Y3Ga (P4/mmm) was studied in DFT (LDA), where its cell volume per atom equals 25.6 Å³ per atom.
Within rev-vdW-DF2, LaScSb (P4/nmm) is found to have a DOS within ~0.4 eV of E_F of 1.264 states/eV per atom.
Within DFT-PBEsol, Si4C3Ge (Pmm2) (+1% biaxial strain in the (001) plane) is found to have a lowest q = 0 optical phonon frequency ν_opt (minus sign if imaginary) of 138.3 cm⁻¹.
Within LAK, Cs3Nb2BiO9 (P-3m1) is found to have an electron effective mass m* of 0.32 m_e.
Within HSE12s, MgIn8 (I4/mmm) is found to have a cell volume per atom of 25.9 Å³ per atom.
SiS2 (P42/nmc) was studied in AFQMC, where its E_coh equals 4.308 eV/atom. In the lab, SiS2 (Ibam) shows a cohesive energy of 4.21 eV per atom (heats of formation).
Within MACE-MPA-0 (machine-learned potential), SrGeN2O8 (C2/m) is found to have a cell volume per atom of 11.7 Å³ per atom.
Within DFT-PBEsol, Sr3Zn2P4 (C2/m) is found to have a formation enthalpy of -0.89 eV/atom.
Se (Cmme) was studied in LDA+SOC, where its calculated minimum vertical band gap equals 0.740 eV. Experimentally, Se (P3221) has a smallest direct gap of 1.95 eV (at an unstated temperature).
Within AM05, Ba2Y2O5 (C2/m) is found to have an electron effective mass m* of 0.69 m_e.
Within DFT-HSE06, Sc2ZrPdCu2Al3 (Amm2) (remark: doubtful: it relaxed to a cell whose proportions differ from the given one's by over 8%) is found to have a calculated VBM–CBM gap of 0.00 eV.
Ga2AlB2P5 (Cm) was studied in DFT-PBEsol, where its calculated VBM–CBM gap equals 0.31 eV.